First-principles data

Q: What does PET-MAD-S 1.6 (machine-learned potential) give for TaW$_3$C$_2$N$_2$ (Cm)?
A: The polycrystalline shear modulus in the Voigt-Reuss-Hill approximation is 184.5 GPa, the E$_{Hill}$ is 458.8 GPa, the Poisson's ratio (Voigt–Reuss–Hill average) is 0.243, the aggregate compressional wave velocity V$_P$ is 5.924 km/s, the isotropic aggregate V$_S$ is 3.450 km/s and the Debye temperature from elastic constants is 520.3 K.

Q: What does MACE-MPA-0 (machine-learned potential) give for In$_3$P$_2$As (I$\bar{4}$m2)?
A: The polycrystalline shear modulus in the Voigt-Reuss-Hill approximation is 26.14 GPa, the E$_{Hill}$ is 69.01 GPa, the elastic constant C$_{11}$ is 104.9 GPa, the elastic constant C$_{12}$ is 33.52 GPa, the elastic constant C$_{13}$ is 52.73 GPa and the elastic constant C$_{33}$ is 86.80 GPa.

Task: estimate the PET-OMAD-S (machine-learned potential) result for Au$_2$HgGeS$_3$Se (Cm).
Answer: polycrystalline shear modulus in the Voigt-Reuss-Hill approximation 13.23 GPa, E$_{Hill}$ 35.58 GPa, Poisson's ratio (Voigt–Reuss–Hill average) 0.345, aggregate compressional wave velocity V$_P$ 2.696 km/s, isotropic aggregate V$_S$ 1.311 km/s and Debye temperature from elastic constants 154.8 K

Q: What does PET-OMAD-S (machine-learned potential) give for ordered Cd$_{0.6}$Zn$_{0.4}$S$_{0.2}$Te$_{0.8}$ (Cm)?
A: The polycrystalline shear modulus in the Voigt-Reuss-Hill approximation is 17.77 GPa, the E$_{Hill}$ is 47.23 GPa, the Poisson's ratio (Voigt–Reuss–Hill average) is 0.329, the aggregate compressional wave velocity V$_P$ is 3.506 km/s, the isotropic aggregate V$_S$ is 1.768 km/s and the Debye temperature from elastic constants is 191.0 K.

Task: estimate the MACE-MPA-0 (machine-learned potential) result for Y$_3$Cu$_3$AlIn$_2$ (Ama2).
Answer: polycrystalline shear modulus in the Voigt-Reuss-Hill approximation 39.55 GPa, E$_{Hill}$ 101.3 GPa, highest phonon frequency at q = 0 for the cell used in the calculation 225.2 cm⁻¹, energy relative to the Amm2 ordering with 67% unlike pairs 4.345 meV atom⁻¹, Poisson's ratio (Voigt–Reuss–Hill average) 0.281 and aggregate compressional wave velocity V$_P$ 4.516 km/s

Q: What does PET-OMat-S (machine-learned potential) give for PdCo3GeSi3 (R3)?
A: The polycrystalline shear modulus in the Voigt-Reuss-Hill approximation is 72.04 GPa, the E$_{Hill}$ is 190.9 GPa, the elastic constant C$_{11}$ is 277.7 GPa, the elastic constant C$_{12}$ is 133.4 GPa, the elastic constant C$_{13}$ is 129.2 GPa and the elastic constant C$_{33}$ is 297.7 GPa.

Q: What does SevenNet-l3i5 (machine-learned potential) give for Pt$_3$Zn$_4$ (R$\bar{3}$m)?
A: The polycrystalline shear modulus in the Voigt-Reuss-Hill approximation is 21.87 GPa, the E$_{Hill}$ is 62.42 GPa, the elastic constant C$_{11}$ is 183.8 GPa, the elastic constant C$_{12}$ is 145.7 GPa, the elastic constant C$_{13}$ is 105.6 GPa and the elastic constant C$_{33}$ is 203.7 GPa.

Task: estimate the PET-OMat-S (machine-learned potential) result for MgAg$_2$SiSSe$_3$ (Cm).
Answer: polycrystalline shear modulus in the Voigt-Reuss-Hill approximation 15.81 GPa, E$_{Hill}$ 42.90 GPa, Poisson's ratio (Voigt–Reuss–Hill average) 0.357, aggregate compressional wave velocity V$_P$ 3.976 km/s, isotropic aggregate V$_S$ 1.875 km/s and Debye temperature from elastic constants 215.5 K

Task: estimate the r²SCAN result for In3Ga3Sb2As4 (P3m1).
Answer: polycrystalline shear modulus in the Voigt-Reuss-Hill approximation 30.14 GPa, E$_{Hill}$ 76.42 GPa, elastic constant C$_{11}$ 94.95 GPa, elastic constant C$_{12}$ 34.80 GPa, elastic constant C$_{13}$ 27.53 GPa and elastic constant C$_{33}$ 125.7 GPa

Task: estimate the PET-MAD-S 1.6+D3(BJ) (machine-learned potential) result for InGa$_2$Al$_3$Sb$_6$ (R3).
Answer: polycrystalline shear modulus in the Voigt-Reuss-Hill approximation 26.82 GPa, E$_{Hill}$ 68.36 GPa, elastic constant C$_{11}$ 89.92 GPa, elastic constant C$_{12}$ 36.30 GPa, elastic constant C$_{13}$ 24.38 GPa and elastic constant C$_{33}$ 104.5 GPa

In the lab, unstrained TiB2 (P6/mmm) shows a shear modulus of 259 GPa (ceramic, extrapolated to zero porosity), a Young's modulus of 551 GPa (298 K), a C11 of 654.5 GPa (single crystal, 300 K, rectangular parallelepiped resonance), a C12 of 48 GPa (single crystal, dynamic resonance) and a C33 of 440 GPa (single crystal). In the lab, unstrained TiB2 (hexagonal, P6/mmm) shows a C13 of 101 GPa.
Task: estimate the PET-OMat-S (machine-learned potential) result for TiB2 (P6/mmm) (on the lattice of CrB2).
Answer: polycrystalline shear modulus in the Voigt-Reuss-Hill approximation 338.0 GPa, E$_{Hill}$ 788.5 GPa, elastic constant C$_{11}$ 835.1 GPa, elastic constant C$_{12}$ 152.7 GPa, elastic constant C$_{13}$ 208.5 GPa and elastic constant C$_{33}$ 735.1 GPa

Q: What does MACE-MPA-0 (machine-learned potential) give for AgInSnTe$_4$ (I$\bar{4}$)?
A: The polycrystalline shear modulus in the Voigt-Reuss-Hill approximation is 11.06 GPa, the E$_{Hill}$ is 28.46 GPa, the elastic constant C$_{11}$ is 28.95 GPa, the elastic constant C$_{12}$ is 17.34 GPa, the elastic constant C$_{13}$ is 18.64 GPa and the elastic constant C$_{33}$ is 33.97 GPa.

Q: What does MACE-MPA-0 (machine-learned potential) give for Nb$_6$AlSnC$_2$ (Fm$\bar{3}$m)?
A: The polycrystalline shear modulus in the Voigt-Reuss-Hill approximation is 58.85 GPa, the E$_{Hill}$ is 159.2 GPa, the elastic constant C$_{11}$ is 282.4 GPa, the elastic constant C$_{12}$ is 129.1 GPa, the elastic constant C$_{44}$ is 49.25 GPa and the Poisson's ratio (Voigt–Reuss–Hill average) is 0.353.

Q: What does MACE-MPA-0 (machine-learned potential) give for Pd2BiTe (P-6m2)?
A: The polycrystalline shear modulus in the Voigt-Reuss-Hill approximation is 22.78 GPa, the E$_{Hill}$ is 62.54 GPa, the elastic constant C$_{11}$ is 110.0 GPa, the elastic constant C$_{12}$ is 74.39 GPa, the elastic constant C$_{13}$ is 60.74 GPa and the elastic constant C$_{33}$ is 124.2 GPa.

Task: estimate the PET-MAD-S 1.6 (machine-learned potential) result for ordered Sn$_{0.375}$Ge$_{0.625}$Se (Cm) (remark: doubtful: it relaxed to a cell whose proportions differ from the given one's by over 8%).
Answer: polycrystalline shear modulus in the Voigt-Reuss-Hill approximation 20.13 GPa, E$_{Hill}$ 49.61 GPa, Poisson's ratio (Voigt–Reuss–Hill average) 0.232, aggregate compressional wave velocity V$_P$ 3.233 km/s, isotropic aggregate V$_S$ 1.910 km/s and Debye temperature from elastic constants 214.3 K

Task: estimate the EAM (force field) result for CoCu$_3$ (Cmmm).
Answer: polycrystalline shear modulus in the Voigt-Reuss-Hill approximation 55.52 GPa, E$_{Hill}$ 146.0 GPa, Poisson's ratio (Voigt–Reuss–Hill average) 0.315, aggregate compressional wave velocity V$_P$ 4.802 km/s, isotropic aggregate V$_S$ 2.498 km/s and Debye temperature from elastic constants 367.2 K